Computed values

Compound, Symmetry, System, measured, Theory, Remark, Result
V, "Im3̄m, cubic", -, -, optB88-vdW, -, density of states within about 0.4 eV of the Fermi level 1.581 states/eV per atom
Ti₃NbH₈, "Pm3̄m, cubic", -, -, DFT-LDA, -, density of states within about 0.4 eV of the Fermi level 0.445 states/eV per atom
Ga-I, -, -, -, GGA-PBEsol, -, density of states within about 0.4 eV of the Fermi level 0.228 states/eV per atom
rock-salt TiN, Fm-3m, -, "shear modulus = 192 GPa (cubic), Young's modulus = 350 GPa, C11 = 631 GPa (cubic), C12 = 165 GPa (cubic), C44 = 163 GPa (cubic)", GGA-PBEsol, -, density of states within about 0.4 eV of the Fermi level 0.407 states/eV per atom; shear modulus (Hill average) 204.8 GPa; Young's modulus (Hill average) 500.6 GPa; elastic constant C11 660.6 GPa; elastic constant C12 119.6 GPa; elastic constant C44 169.8 GPa
InSn, "P4/mmm, tetragonal", -, -, r²SCAN, -, density of states within about 0.4 eV of the Fermi level 0.497 states/eV per atom
SrCd₃O₄, "Pm3̄m, cubic", -, -, GGA-PBEsol, doubtful, density of states within about 0.4 eV of the Fermi level 0.038 states/eV per atom
B1 HfC, -, -, -, r²SCAN, -, density of states within about 0.4 eV of the Fermi level 0.125 states/eV per atom
α-Sn, "Fd3̄m, cubic", -, "C11 = 69 GPa (inelastic neutron scattering), C12 = 29.3 GPa (gray tin, 300 K), C44 = 36 GPa (gray tin (α), single crystal); Sn (body-centred tetragonal, I41/amd): Young's modulus = 55 GPa; Sn (tetragonal, I41/amd): shear modulus = 20.38 GPa (polycrystal)", GGA-PBEsol, -, density of states within about 0.4 eV of the Fermi level 0.088 states/eV per atom; shear modulus (Hill average) 21.89 GPa; Young's modulus (Hill average) 55.91 GPa; elastic constant C11 62.30 GPa; elastic constant C12 31.54 GPa; elastic constant C44 27.74 GPa
SrLa3, Pm-3m, -, -, r²SCAN, -, density of states within about 0.4 eV of the Fermi level 1.510 states/eV per atom
CaAg₃, "Pm3̄m, cubic", -, -, GGA-PBE, -, density of states within about 0.4 eV of the Fermi level 0.449 states/eV per atom; highest zone-centre vibration of the computed cell 186.0 cm⁻¹; energy of mixing from Ca and Ag in the Fm-3m structure -156.4 meV/atom
LaPb₃, "Pm3̄m, cubic", -, -, GGA-PBEsol, doubtful, density of states within about 0.4 eV of the Fermi level 0.569 states/eV per atom
LaYRu₆B₄, "P6/mmm, hexagonal", -, -, vdW-DF-cx, -, density of states within about 0.4 eV of the Fermi level 0.725 states/eV per atom
Ta₃Au, "Fm3̄m, cubic", -, -, GGA-PBEsol, -, density of states within about 0.4 eV of the Fermi level 0.852 states/eV per atom; shear modulus (Hill average) 58.07 GPa; Young's modulus (Hill average) 159.9 GPa; highest zone-centre vibration of the computed cell 175.3 cm⁻¹; energy of mixing from Ta and Au in the Im-3m structure 66.67 meV/atom; Poisson's ratio (Hill average) 0.377
B2 TiRu, Pm-3m, -, -, GGA-PBE, -, density of states within about 0.4 eV of the Fermi level 0.301 states/eV per atom
Zr₂TiB₆, "R3̄m, rhombohedral", -, -, GGA-PBEsol, -, density of states within about 0.4 eV of the Fermi level 0.114 states/eV per atom; shear modulus (Hill average) 243.9 GPa; Young's modulus (Hill average) 553.7 GPa; highest zone-centre vibration of the computed cell 830.9 cm⁻¹; energy of mixing from TiB2 and ZrB2 in the P6/mmm structure 39.21 meV/atom; Poisson's ratio (Hill average) 0.135
Ru2AlSi, P4/mmm, 2 + 2 superlattice, -, r²SCAN, doubtful, density of states within about 0.4 eV of the Fermi level 0.387 states/eV per atom
La₃PbTe₄, "Pm3̄m, cubic", -, -, GGA-PBE, -, density of states within about 0.4 eV of the Fermi level 0.617 states/eV per atom
ordered PtTe₀.₅S₀.₅, "Fmmm, orthorhombic", -, -, GGA-PBEsol, doubtful, density of states within about 0.4 eV of the Fermi level 0.223 states/eV per atom
ordered Al₀.₅In₀.₅, "P4/mmm, tetragonal", -, -, GGA-PBE, -, density of states within about 0.4 eV of the Fermi level 0.443 states/eV per atom
Nb, -, -, -, GGA-PBEsol, doubtful, density of states within about 0.4 eV of the Fermi level 1.357 states/eV per atom
RuSiO₄, "I4₁md, tetragonal", -, -, r2SCAN+rVV10, -, density of states within about 0.4 eV of the Fermi level 0.300 states/eV per atom
Mg3PbSe4, Pm-3m, -, -, GGA-PBEsol, -, density of states within about 0.4 eV of the Fermi level 0.050 states/eV per atom; shear modulus (Hill average) 36.38 GPa; Young's modulus (Hill average) 90.85 GPa; highest zone-centre vibration of the computed cell 168.2 cm⁻¹; energy of mixing from PbSe and MgSe in the Fm-3m structure 108.6 meV/atom; Poisson's ratio (Hill average) 0.249
ordered Hf₀.₇₅Ti₀.₂₅, "Pm3̄m, cubic", -, -, GGA-PBEsol, -, density of states within about 0.4 eV of the Fermi level 1.496 states/eV per atom; highest zone-centre vibration of the computed cell 156.0 cm⁻¹; energy of mixing from Hf and Ti in the Fm-3m structure 21.59 meV/atom
body-centered cubic Na, -, -, "shear modulus = 2.53 GPa, Young's modulus = 6.8 GPa (bcc), C11 = 7.3 GPa (300 K), C12 = 6.22 GPa (cubic, single crystal, 299 K), C44 = 4.34 GPa (bcc, single crystal, 299 K, adiabatic)", GGA-PBEsol, -, density of states within about 0.4 eV of the Fermi level 0.467 states/eV per atom; shear modulus (Hill average) 2.82 GPa; Young's modulus (Hill average) 7.56 GPa; elastic constant C11 8.86 GPa; elastic constant C12 7.42 GPa; elastic constant C44 6.36 GPa
TaTiRh₆, "Fm3̄m, cubic", -, -, AM05, -, density of states within about 0.4 eV of the Fermi level 0.719 states/eV per atom
RuIr, P4/mmm, -, -, DFT-LDA, -, density of states within about 0.4 eV of the Fermi level 0.883 states/eV per atom; energy of mixing from Ir and Ru in the Fm-3m structure -91.69 meV/atom
half-Heusler MgAgSb, -, -, -, DFT-LDA, -, density of states within about 0.4 eV of the Fermi level 0.163 states/eV per atom
MoW3, Fm-3m, -, -, GGA-PBE, -, density of states within about 0.4 eV of the Fermi level 0.509 states/eV per atom
B2 RuAl, Pm-3m, -, -, GGA-PBE, -, density of states within about 0.4 eV of the Fermi level 0.729 states/eV per atom
NbW₃, "Fm3̄m, cubic", -, -, GGA-PBE, -, density of states within about 0.4 eV of the Fermi level 0.417 states/eV per atom; shear modulus (Hill average) 122.6 GPa; Young's modulus (Hill average) 319.5 GPa; highest zone-centre vibration of the computed cell 239.8 cm⁻¹; energy of mixing from Nb and W in the Im-3m structure -67.33 meV/atom; Poisson's ratio (Hill average) 0.303
L12 Pd₃Pt, -, -, -, r²SCAN, doubtful, density of states within about 0.4 eV of the Fermi level 1.461 states/eV per atom
ordered Ta₀.₅Nb₀.₅N, "P6̄m2, hexagonal", 1/1 superlattice, -, DFT-LDA, -, density of states within about 0.4 eV of the Fermi level 0.101 states/eV per atom